Computed values

DFT-LDA gives Sn8Te5S3 (space group Cm) a calculated band gap of 0.5 eV.

r2SCAN meta-GGA predicts that Mn substituting for Zr (next to 2 Nb and 6 Rh) in Zr6NbRh5 (space group C2/m) (1 in 12) has a ΔE_sub of 0.6 eV.

HSE06 hybrid DFT gives a (100)-oriented monoclinic In5P2As3 surface (space group C2) (film thickness 9.5 Å) a calculated lowest direct bandgap of 1.459 eV. In experiments on In5P2As3 (alloy, F-43m), the band gap is 0.79 eV (film, 77 K, photoluminescence).

mBJ predicts that a Sb(Si) center in quartz (SiO2) (space group P3221) (Sb doping level: 16.7%) has a net magnetic moment of the simulation cell (spin only) of 1 μ_B and a largest single-site spin moment (m_max) of 0.262 μ_B.

r2SCAN meta-GGA predicts that a neutral O vacancy (next to 3 Cd and 1 Sn) in Cd4SnGeO8 (space group C2/m) (28-atom cell, from the pure elements) has a formation energy E_f of 3.3 eV.

DFT (PBEsol) predicts that rhombohedral Ni2Co3Fe2 (space group R3m) has a density of states within about 0.4 eV of the Fermi energy of 1.194 states/eV per atom, a near-EF spin polarization of -39.69 % and a largest single-site spin moment (m_max) of 2.413 μ_B.

PET-MAD-S 1.6 (machine-learned potential) predicts that Li substituting for Mg in MgAg2Zn (space group Fm-3m) (1 in 8) has a ΔE_sub of -0.1 eV.

DFT (PBEsol) predicts that SrPd2Al (space group R-3m) has a ΔEf of -0.7 eV/atom.